formula, symmetry, system, method, remark, result, observed
MgCd3SeTe3, Pm, on the lattice of MgCd3STe3, TASK, -, calculated lowest direct bandgap 2.024 eV, -
TiMo2Si2C5, R3m, -2% biaxial strain in the (0001) plane, r2SCAN meta-GGA, -, lattice strain Δd/d0 of the (0001) planes 1.395 %, -
BeZn3Te4, I-42m, -, BLYP, -, calculated energy band gap 1.7 eV, -
Mg3Cd2HgS6, P3m1, -, DFT (PBEsol), -, E_f -1.0 eV atom⁻¹, -
cinnabar-type CdTe, P3121, -0.5% uniaxial strain along [1-100], r2SCAN meta-GGA, without LO-TO splitting, highest optical phonon frequency at Γ 161 1/cm, unstrained CdTe (F-43m): highest zone-centre phonon = 141 cm⁻¹ (Raman scattering)
NaBiHf2O6, Imm2, "+2% uniaxial strain along [001], other dimensions held", DFT (PBEsol), -, calculated energy band gap 3.1 eV, -
SrAgSi3, I4mm, on the lattice of SrAgGe3, DFT (PBEsol), -, room-temperature resistivity 30 μΩ cm, -
MgCd3S4, R3m, "-4.5% biaxial strain in the (10-10) plane, other dimensions held", PET-OMAD-S (machine-learned potential), -, ΔE vs. the undeformed cell 43.46 meV per atom; mean in-plane stress (negative in compression) -6.992 GPa, -
BaSr3Hg4In4, Pm, on the lattice of BaSr3Zn4In4, r2SCAN meta-GGA, -, density of states within about 0.4 eV of the Fermi energy 0.442 states/eV per atom, -
YMn2Ga2C, P4/mmm, "-3% uniaxial strain along [100], other dimensions held", r2SCAN meta-GGA, -, lowest Γ-point phonon frequency excluding acoustic modes (imaginary reported as negative) 148.9 1/cm, -
SrGa2, P6/mmm, -, r2SCAN meta-GGA, -, "basal-plane ρe-ph at room temperature 22.73 μΩ cm; ρc (phonon-limited, 300 K) 55.56 μΩ cm; electron-phonon coupling strength λ 0.353; electronic MFP λe (T = 300 K) 8.123 nm", -
Mn5HgS2Te4, P3m1, -, HSE06 hybrid DFT, not the ground state, maximum spin magnetic moment on a single atom 4.687 Bohr magnetons, -
Zr2TiPt3GeSi2, Imm2, -, PBE0, -, calculated energy band gap 2.4 eV, -
α-PbO2-type germanium oxide, -, -, LAK, -, volume per atom 9 Å³ per atom, GeO2 (P42/mnm): volume = 9.22 Å³/atom (diffraction)
VSi2 (vanadium disilicide), Fddd, -1.5% biaxial strain in the (100) plane, r2SCAN+rVV10, -, density of states within about 0.2 eV of the Fermi energy 0.438 states/eV per atom; ΔE vs. the undeformed cell 8.311 meV per atom; mean in-plane stress (negative in compression) -7.414 GPa, -
K2PdBr4, I4/mmm, -, HSE06 hybrid DFT, -, calculated energy band gap 2.8 eV, "K2PdBr4 (P4/mmm): optical gap = 1.82 eV (single crystal, 8 K, optical absorption)"
Zr2RuIn, P4/mmm, -, r2SCAN meta-GGA, -, E_f -0.5 eV atom⁻¹, -
Ca3In3S3ICl2, Cm, -, rVV10, -, E_f -1.6 eV atom⁻¹, -
h-magnesia, -, -0.75% biaxial strain in the (11-20) plane, HLE16, -, calculated lowest direct bandgap 5.325 eV, unstrained MgO (Fm-3m): band gap = 7.8 eV
Co2HfSi2, I4/mmm, -, TM, -, volume per atom 13 Å³ per atom, -
Cs2CaCd2S4, C2/m, -, DFT (PBEsol), without LO-TO splitting, highest optical phonon frequency at Γ 293 1/cm, -
SrAlGaGe2, I-4m2, -, HSE06 hybrid DFT, -, lowest Γ-point phonon frequency excluding acoustic modes (imaginary reported as negative) 73.01 1/cm, -
Pb2Zn2S3Te, R3m, -, DFT (PBEsol), without LO-TO splitting, highest optical phonon frequency at Γ 308 1/cm, -
Rb3BrI2, P-3m1, -, SevenNet-l3i5 (machine-learned potential), -, lowest Γ-point phonon frequency excluding acoustic modes (imaginary reported as negative) 34.43 1/cm, -
MoAu2Cu, P4mm, -, DFT (PBEsol), -, E_f 0.1 eV atom⁻¹, -
zinc-blende ZnO, -, -, r2SCAN+rVV10, -, volume per atom 12 Å³ per atom, "ZnO (P63mc): volume = 11.90 Å³/atom (293 K, diffraction)"
Ba3PtAu2Sb3, R32, -, r2SCAN meta-GGA, -, lowest Γ-point phonon frequency excluding acoustic modes (imaginary reported as negative) 45.80 1/cm, -
Ga4Al2PSb5, P3m1, -, SG4, -, volume per atom 27 Å³ per atom, -
BaZnGe, P4/nmm, -, r2SCAN meta-GGA, -, volume per atom 27 Å³ per atom, BaZnGe (P63/mmc): volume = 27.68 Å³/atom (diffraction)
Ba2NI, R-3m, -, SG4, -, stiffness matrix element C13 26.02 GPa; stiffness matrix element C33 76.92 GPa; stiffness matrix element C44 20.86 GPa; Poisson's ratio from the Hill-averaged bulk and shear moduli 0.305; polycrystalline P-wave velocity 3.324 km s⁻¹; transverse sound velocity vt of the polycrystalline aggregate 1.760 km s⁻¹, -
In2GaAlP4, Pmm2, -, r2SCAN+D3(BJ), doubtful: it includes the strain energy of another functional's geometry, E_f -0.5 eV atom⁻¹, -
La2Rh4NiPtB2, I4/mmm, -, DFT (PBEsol), -, volume per atom 15 Å³ per atom, -